First-principles data

With vdW-DF2, we obtain for Ni₃Sn₂Bi in Cmcm, #63 (remark: doubtful: it includes the strain energy of another functional's geometry) a formation energy per atom of 0.20 eV atom⁻¹.
With PET-OMat-S (machine-learned potential), we obtain for Sn₇Se₆Te in C2/m, #12 a formation energy per atom of -0.42 eV atom⁻¹.
With HSE06 hybrid DFT, we obtain for Sn₂TaSe₄Te₂ in P3m1, #156 (remark: doubtful: it includes the strain energy of another functional's geometry) a formation energy per atom of -0.20 eV atom⁻¹.
With SOGGA, we obtain for Mo4Co2CuNi in Pmm2 (remark: doubtful: it includes the strain energy of another functional's geometry) a formation energy per atom of 0.06 eV atom⁻¹.
With optPBE-vdW, we obtain for LaVS₄ in I4₁/a, #88 a formation energy per atom of -1.44 eV atom⁻¹.
Calculations on NbSn₂PtS₈ in P2/m, #10 with vdW-DF2 (remark: doubtful: it includes the strain energy of another functional's geometry) yield a formation energy per atom of -0.52 eV atom⁻¹.
Calculations on ZrZnSnAl in Pmmm with DFT (PBEsol) yield a formation energy per atom of -0.35 eV atom⁻¹.
With SCAN+rVV10, we obtain for ScPdGa in Pnma a formation energy per atom of -1.00 eV atom⁻¹.
Calculations on Sr2Hg2As3 in C2/m with AM05 (remark: doubtful: it includes the strain energy of another functional's geometry) yield a formation energy per atom of -0.77 eV atom⁻¹.
With DFT-LDA, we obtain for Cu₃Pt₂Ni in P3m1, #156 (remark: doubtful: it includes the strain energy of another functional's geometry) a formation energy per atom of 0.02 eV atom⁻¹.
With DFT (PBEsol), we obtain for MgZr₃O in Cmcm, #63 a formation energy per atom of -1.10 eV atom⁻¹.
Calculations on CsAgO₂ in Pmmm, #47 with HSE06 hybrid DFT yield a formation energy per atom of -0.45 eV atom⁻¹.
With r2SCAN+rVV10, we obtain for CrPt₁₂Zn₃ in P4/mmm, #123 a formation energy per atom of -0.36 eV atom⁻¹.
Calculations on Nb₅MnPt₄ in P4/mmm, #123 with r2SCAN meta-GGA yield a formation energy per atom of -0.49 eV atom⁻¹.
With DFT (PBEsol), we obtain for Sc₂CuGa₃ in P3m1, #156 a formation energy per atom of -0.61 eV atom⁻¹.
Calculations on trilithium nitride in P6/mmm, #191 with WC yield a formation energy per atom of -0.37 eV atom⁻¹. When it is measured, the formation enthalpy is -170 kJ/mol (by oxide melt drop solution calorimetry).